{"compound": "cubic Laves phase TaCr2", "system": "Cd on the Cr site, 1 of 16 replaced", "method": "PBEsol", "mean density of states in a window of roughly ±0.4 eV centred on EF [states/eV per atom]": 0.915}
{"compound": "FeCo2Pt", "space_group": "P4/mmm", "system": "neutral Co-on-Pt antisite, 32-atom cell", "method": "r2SCAN", "mean density of states in a window of roughly ±0.4 eV centred on EF [states/eV per atom]": 0.698, "spin polarisation in the vicinity of the Fermi level [%]": -66.05, "total magnetic moment per cell [μB]": 59.11, "maximum local spin moment [μB]": 3.192}
{"compound": "enargite-type Cu3SbS4", "system": "Co on the Cu site (site 1 of 2), 1 of 12 replaced", "method": "PBEsol", "mean density of states in a window of roughly ±0.4 eV centred on EF [states/eV per atom]": 0.449}
{"compound": "Mo6 Nb1 V2 W3", "space_group": "Cmmm, orthorhombic", "method": "r2SCAN", "mean density of states in a window of roughly ±0.4 eV centred on EF [states/eV per atom]": 0.528}
{"compound": "B1 Ga3 N2 P2", "space_group": "P3m1, trigonal", "system": "neutral Ga monovacancy (site 2 of 3), 32-atom supercell", "method": "HSE06", "mean density of states in a window of roughly ±0.4 eV centred on EF [states/eV per atom]": 0.111}
{"compound": "Fe3Ge", "space_group": "Pm-3m", "method": "r2SCAN", "mean density of states in a window of roughly ±0.4 eV centred on EF [states/eV per atom]": 0.459, "spin polarisation in the vicinity of the Fermi level [%]": -3.85, "maximum local spin moment [μB]": 2.745, "expt.": "ordered moment = 2.2 μB (for Fe, by magnetisation measurements)"}
{"compound": "Cr2 Pd1 Te4", "space_group": "I4_1/amd, tetragonal", "system": "Ti on the Cr site, 1 of 8 replaced", "method": "BLYP", "mean density of states in a window of roughly ±0.4 eV centred on EF [states/eV per atom]": 0.503, "spin polarisation in the vicinity of the Fermi level [%]": 16.07, "total magnetic moment per cell [μB]": 18.56, "maximum local spin moment [μB]": 3.090}
{"compound": "Pb3 Zr5", "space_group": "P6_3/mcm, hexagonal", "system": "Hf on the Zr site (8-fold site), 1 of 20 replaced", "method": "HISS", "mean density of states in a window of roughly ±0.4 eV centred on EF [states/eV per atom]": 0.438}
{"compound": "As3 Ga8 Sb5", "space_group": "Pm, monoclinic", "system": "neutral Sb monovacancy (site 1 of 5), 32-atom supercell", "method": "PBEsol", "remark": "doubtful: a label or description may not fit the structure that was computed", "mean density of states in a window of roughly ±0.4 eV centred on EF [states/eV per atom]": 0.239}
{"compound": "Cd1 Mg7 Rh4", "space_group": "C2, monoclinic", "system": "intermediate pair", "method": "r2SCAN", "mean density of states in a window of roughly ±0.4 eV centred on EF [states/eV per atom]": 0.379, "pair binding energy (negative = bound) [eV]": 0.007}
{"compound": "A15 Ta3Au", "system": "Na on the Au site, 1 of 8 replaced", "method": "r2SCAN", "mean density of states in a window of roughly ±0.4 eV centred on EF [states/eV per atom]": 1.028}
{"compound": "Mn7 P4", "space_group": "P-6m2, hexagonal", "method": "LDA", "mean density of states in a window of roughly ±0.4 eV centred on EF [states/eV per atom]": 0.834, "spin polarisation in the vicinity of the Fermi level [%]": 1.05, "maximum local spin moment [μB]": 3.682}
{"compound": "Au6 Ge3 Sr2", "space_group": "P31m, trigonal", "system": "Zn on the Au site (3-fold site), 1 of 18 replaced", "method": "r2SCAN+SOC", "mean density of states in a window of roughly ±0.4 eV centred on EF [states/eV per atom]": 0.370}
{"compound": "Au2 Mg3 Ni1", "space_group": "P4/mmm, tetragonal", "method": "MVS", "mean density of states in a window of roughly ±0.4 eV centred on EF [states/eV per atom]": 0.368}
{"compound": "Mo1 O8 V1 W2", "space_group": "Cmm2, orthorhombic", "method": "r2SCAN", "mean density of states in a window of roughly ±0.4 eV centred on EF [states/eV per atom]": 0.355}
{"compound": "Fe6InGaB", "space_group": "P-6", "method": "PBEsol", "mean density of states in a window of roughly ±0.4 eV centred on EF [states/eV per atom]": 0.741, "spin polarisation in the vicinity of the Fermi level [%]": -42.23, "maximum local spin moment [μB]": 2.374, "magneto-crystalline anisotropy energy per atom (positive values indicate an easy axis) [meV atom⁻¹]": -0.053, "MCA energy density (+ easy axis, − easy plane) [MJ/m³]": -0.713, "orbital magnetic moment of the most magnetic element [μB]": 0.065}
{"compound": "Au2 Cu1 La4 Ru1", "space_group": "Pmm2, orthorhombic", "method": "HSE06", "mean density of states in a window of roughly ±0.4 eV centred on EF [states/eV per atom]": 0.610, "alloy formation enthalpy from the Pmm2 parent compounds La4RuCu3 and La4RuAu3 [meV atom⁻¹]": -4.961}
{"compound": "Al4 Fe3 Zn1", "space_group": "P4/mmm, tetragonal", "system": "Hg on the Zn site, 1 of 4 replaced", "method": "TM", "remark": "doubtful", "mean density of states in a window of roughly ±0.4 eV centred on EF [states/eV per atom]": 0.630, "spin polarisation in the vicinity of the Fermi level [%]": 4.90, "total magnetic moment per cell [μB]": 6.454, "maximum local spin moment [μB]": 2.079}
{"compound": "Mo5 Nb6 Rh1", "space_group": "C2/m, monoclinic", "system": "neutral Nb monovacancy (next to 6 Mo and 2 Rh), 24-atom supercell", "method": "PBEsol", "mean density of states in a window of roughly ±0.4 eV centred on EF [states/eV per atom]": 0.788}
{"compound": "Ba2 Fe1 O6 Ti1", "space_group": "Fm-3m, cubic", "system": "neutral Ti monovacancy, 40-atom supercell", "method": "SOGGA", "mean density of states in a window of roughly ±0.4 eV centred on EF [states/eV per atom]": 0.455, "spin polarisation in the vicinity of the Fermi level [%]": 15.26, "total magnetic moment per cell [μB]": 11.61, "maximum local spin moment [μB]": 2.206}
{"compound": "Cl1 N2 Sr2", "space_group": "C2/c, monoclinic", "system": "neutral N monovacancy, 30-atom supercell", "method": "r2SCAN+D3(BJ)-ATM", "mean density of states in a window of roughly ±0.4 eV centred on EF [states/eV per atom]": 0.365}
{"compound": "Nb1 W7", "space_group": "P4/mmm, tetragonal", "system": "Hf on the Nb site, 1 of 4 replaced", "method": "r2SCAN", "mean density of states in a window of roughly ±0.4 eV centred on EF [states/eV per atom]": 0.377}
{"compound": "Nb2 Ni1 S6", "space_group": "C2/m, monoclinic", "system": "neutral S monovacancy (next to 2 Nb and 1 Ni), 27-atom supercell", "method": "HSE06", "mean density of states in a window of roughly ±0.4 eV centred on EF [states/eV per atom]": 0.150}
{"compound": "Ge2 Ru1 V5", "space_group": "P-4m2, tetragonal", "system": "Fe on the Ru site, 1 of 4 replaced", "method": "OFR2", "mean density of states in a window of roughly ±0.4 eV centred on EF [states/eV per atom]": 0.628}
{"compound": "Ag3 Al2 Au3", "space_group": "P-62m, hexagonal", "system": "neutral antisite Au on the Ag sublattice, 24-atom supercell", "method": "r2SCAN+D4", "mean density of states in a window of roughly ±0.4 eV centred on EF [states/eV per atom]": 0.204}
{"compound": "Al2 Cu8 Ni1 Ru1", "space_group": "P3m1, trigonal", "system": "Au on the Ni site, 1 of 4 replaced", "method": "r2SCAN", "mean density of states in a window of roughly ±0.4 eV centred on EF [states/eV per atom]": 0.501}
{"compound": "Ni1 V7", "space_group": "Im-3m, cubic", "method": "rev-vdW-DF2", "mean density of states in a window of roughly ±0.4 eV centred on EF [states/eV per atom]": 1.384}
{"compound": "CaCuO2", "space_group": "P4/mmm", "system": "W substituting for Cu, 1 in 8", "method": "HSE06", "mean density of states in a window of roughly ±0.4 eV centred on EF [states/eV per atom]": 0.127}
{"compound": "HfMoSn2Se8", "system": "sheet", "method": "r2SCAN", "mean density of states in a window of roughly ±0.4 eV centred on EF [states/eV per atom]": 0.453}
{"compound": "2H-tantalum(IV) sulfide", "space_group": "P6_3/mmc, hexagonal", "system": "Ge on the S site, 1 of 16 replaced", "method": "vdW-DF3-opt1", "mean density of states in a window of roughly ±0.4 eV centred on EF [states/eV per atom]": 0.635}
{"compound": "Ta2Mo9", "space_group": "P-1", "method": "PBEsol", "mean density of states in a window of roughly ±0.4 eV centred on EF [states/eV per atom]": 0.509}
{"compound": "Ir6 Nb1 W1", "space_group": "P-6m2, hexagonal", "system": "Ti on the W site, 1 of 6 replaced", "method": "PBEsol", "mean density of states in a window of roughly ±0.4 eV centred on EF [states/eV per atom]": 0.435}